DFT results

Crystal, Symmetry, Case, Functional, Remark, Result, experiment
hcp Ni, P63/mmc, -, r2SCAN meta-GGA, -, DOS near E_F (about ±0.2 eV) 1.624 states/eV per atom; spin polarization around the Fermi energy -82.19 %; largest local magnetic moment (spin contribution) 0.768 Bohr magnetons, "Ni (Fm-3m): ordered moment 0.62 μB (for Ni, neutron scattering)"
NiCu, -, "(101) film, about 8 Å thick ({111} on the underlying cubic axes)", RPBE, doubtful, DOS near E_F (about ±0.2 eV) 1.190 states/eV per atom, -
Cu2Ti, -, "(001) film, about 9 Å thick (on the ordered crystal's own axes), with Ru for the outermost Cu", DFT (PBEsol), -, DOS near E_F (about ±0.2 eV) 0.804 states/eV per atom, -
WReS3Te, P21/m, "sheet, 3 layers", r2SCAN meta-GGA, -, DOS near E_F (about ±0.2 eV) 0.393 states/eV per atom, -
LuS, -, "(001) film, about 11 Å thick, with Zr for the outermost Lu", DFT (PBEsol), -, DOS near E_F (about ±0.2 eV) 0.535 states/eV per atom, -
MnS2, Fd-3m, "(001) surface, 9.3 Å film", DFT (PBEsol), -, DOS near E_F (about ±0.2 eV) 0.464 states/eV per atom; spin polarization around the Fermi energy -5.47 %; largest local magnetic moment (spin contribution) 2.625 Bohr magnetons, -
RhTi (11-20), "R-3m, rhombohedral", 8.8 Å film, vdW-DF-cx, -, DOS near E_F (about ±0.2 eV) 1.077 states/eV per atom, -
Ra, -, "(110) film, about 11 Å thick, with Mo for the outermost Ra", rev-vdW-DF2, -, DOS near E_F (about ±0.2 eV) 1.004 states/eV per atom; spin polarization around the Fermi energy -55.69 %; largest local magnetic moment (spin contribution) 3.989 Bohr magnetons, -
In2Au, -, "(110) film, about 9 Å thick", DFT (PBEsol), -, DOS near E_F (about ±0.2 eV) 0.392 states/eV per atom, -
WMo6, C2/m, "(110) surface, 8.7 Å film", DFT (PBE), -, DOS near E_F (about ±0.2 eV) 0.943 states/eV per atom, -
ZnCuAgPt, -, "(110) film, about 9 Å thick (on the ordered crystal's own axes), with Cd for the outermost Ag", r2SCAN meta-GGA, doubtful, DOS near E_F (about ±0.2 eV) 0.390 states/eV per atom, -
ordered W0.25Mo0.75, "Immm, orthorhombic", -, DFT-LDA, -, DOS near E_F (about ±0.2 eV) 0.573 states/eV per atom; mean Fermi speed 7.275 10⁵ m/s, -
CGeSi4, "Imm2, orthorhombic", -, DFT (PBE), doubtful, DOS near E_F (about ±0.2 eV) 0.065 states/eV per atom, -
hcp Co, P63/mmc, "(0001) surface, 7.9 Å film", DFT-LDA, -, DOS near E_F (about ±0.2 eV) 0.935 states/eV per atom; spin polarization around the Fermi energy -63.63 %; largest local magnetic moment (spin contribution) 1.645 Bohr magnetons, -
RuRh, R-3m, "(11-20) surface, 8.0 Å film", DFT (PBE), -, DOS near E_F (about ±0.2 eV) 1.541 states/eV per atom, -
Ir2Cu, I4/mcm, -, RPBE, -, DOS near E_F (about ±0.2 eV) 1.361 states/eV per atom, -
Cu (001), -, 10.7 Å film, DFT (PBE), doubtful, DOS near E_F (about ±0.2 eV) 0.268 states/eV per atom, -
AlCuCo (110), "F-43m, cubic", 3.9 Å film, WC, -, DOS near E_F (about ±0.2 eV) 0.977 states/eV per atom; spin polarization around the Fermi energy -52.46 %; largest local magnetic moment (spin contribution) 0.839 Bohr magnetons, -
NiPdGe2 (110), "Pmm2, orthorhombic", 7.3 Å film, DFT (PBE), doubtful, DOS near E_F (about ±0.2 eV) 0.474 states/eV per atom, -
CuAl2-type NiZr2 (101), -, 8.2 Å film, r2SCAN meta-GGA, -, DOS near E_F (about ±0.2 eV) 1.143 states/eV per atom, -
K (111), "Im-3m, cubic", 7.6 Å film, PBE+D2, -, DOS near E_F (about ±0.2 eV) 0.887 states/eV per atom, -
ordered Zr0.5Ti0.5Si2 (010), "Amm2, orthorhombic", 7.2 Å film, DFT-LDA, -, DOS near E_F (about ±0.2 eV) 0.635 states/eV per atom, -
SiTe2, "P-3m1, trigonal", -, PBE+D3(BJ), -, DOS near E_F (about ±0.2 eV) 0.474 states/eV per atom; mean Fermi speed 5.563 10⁵ m/s, -
rammelsbergite (NiAs2), -, "(010) surface, 8.6 Å film", DFT (PBE), -, DOS near E_F (about ±0.2 eV) 0.515 states/eV per atom, -